Computed values

Crystal, Space group, Case, Theory, Remark, Result, measured
vanadium difluoride, P4₂/mnm, -, r2SCAN+U, -, cell volume per atom 13 Å³/atom, volume 12.44 Å³/atom (diffraction)
CuInSnSe₄, I4̄, -, r2SCAN+rVV10, -, E_form -0.5 eV/atom, -
HgNi2SbTe2, P63/mmc, -, r2SCAN, -, G 11 GPa; modulus of elasticity 29 GPa, -
BaMnSi₂O₆, C2/c, -, r2SCAN+U, -, cell volume per atom 13 Å³/atom, -
Ta₃B₄C, R3̄m, -, PBE, -, cell volume per atom 10 Å³/atom, -
LiSi₂N₃, Cmc2₁, -, HSE06, -, calculated VBM–CBM gap 6.5 eV, band gap 6.4 eV (powder)
Pt₁₃Ga₅, C2/m, -, PBE, -, cell volume per atom 15 Å³/atom, -
VOF, Pnma, -, r2SCAN+U, -, cell volume per atom 12 Å³/atom, -
spodumene (LiAlSi₂O₆), -, -, HSE06, -, calculated VBM–CBM gap 7.5 eV, -
Mg₄Mn₅V₆O₂₄, I4̄, -, r2SCAN+U, -, crystal density 3.82 g/cm^3; energy above the lowest-energy combination of other phases 6 meV/atom, -
RbAgTe, Pmma, -, r2SCAN, -, magnetic moment 0.0 Bohr magnetons per atom, -
RbFeAl₂F₉, Cmmm, element: Fe, PBEsol+U+V, -, average linear-response Hubbard U 7.21 eV; average intersite interaction V with the ligands from linear-response theory 1.32 eV; d character of the VBM (PBEsol+U+V) 92 %, -
SrPd₂Sn₂, I4/mmm, -, r2SCAN, -, E_form -0.7 eV/atom, -
tripotassium phosphide, P6₃/mmc, -, r2SCAN, -, band strength A of the most intense infrared absorption 332 km/mol per formula unit; total integrated infrared absorption intensity per unit volume 5.98 km/mol per Å³; IR intensity ratio I_max/ΣI 40 %; frequency of the highest optical mode at q = 0 neglecting LO–TO splitting 177 cm^-1, -
NaLiSc₂O₄, Imma, -, r2SCAN, -, crystal density 3.49 g/cm^3; energy above the lowest-energy combination of other phases 44 meV/atom; cohesive energy per atom 5.90 eV/atom, -
NaRuO2, C2/m, "bands: r2scan, kelvin: 600", "r2SCAN+DMFT on the frontier bands at 600 K, paramagnetic", -, long-lived local moment along one axis from paramagnetic DMFT on the frontier bands 1 μB, -
Ag₂YBiS₄, R3̄m, -, r2SCAN+rVV10, -, E_form -0.9 eV/atom, -
YbOBr, P4/nmm, -, PBE, -, cell volume per atom 23 Å³/atom, volume 19.84 Å³/atom (diffraction)
GeNb₂O₇, C2/c, -, PBEsol, -, cell volume per atom 11 Å³/atom, -
Sm3Hg5, Cmcm, -, PBEsol, 4f moments left out, magnetic moment 0.0 Bohr magnetons per atom, -
diplatinum silicide, I4/mmm, -, r2SCAN, -, cell volume per atom 15 Å³/atom, volume 15.49 Å³/atom (diffraction)
YNi₅Si₃, Cmcm, -, r2SCAN, -, magnetic moment 0.0 Bohr magnetons per atom, -
rubidium aluminium tungstate, P3̄m1, -, HSE06, -, calculated VBM–CBM gap 6.3 eV, -
Na4TiS4, I-42m, -, r2SCANh, -, calculated VBM–CBM gap 3.5 eV, -
CdCl2-type nickelous chloride, -, -, r2SCAN+U, -, magnetic moment 0.0 Bohr magnetons per atom, -
SrCaMn₂O₂S₂, P3m1, -, r2SCAN, -, E_form -2.2 eV/atom, -
Ni₃BP, Pnma, -, r2SCAN, -, cell volume per atom 10 Å³/atom, -
Ce₂AlCrO₆, Fm3̄m, -, r2SCAN, -, compression modulus 208 GPa, -
Ba2FeOsO6, Fm-3m, -, r2SCAN, -, site magnetic moment (max.) 3.83 μB; magnetization 0.00 T; energy gain of the FM state over the most stable alternative spin configuration -6 meV per magnetic atom, -
tetragonal CsAgCl₂, -, -, r2SCAN, -, E_form -1.5 eV/atom, -
PdF4, I41md, -, r2SCAN, -, calculated direct gap E_g^dir 1.31 eV, -
Sr₂Mg(BO₃)₂, C2/m, -, r2SCAN+rVV10, -, E_form -3.1 eV/atom, -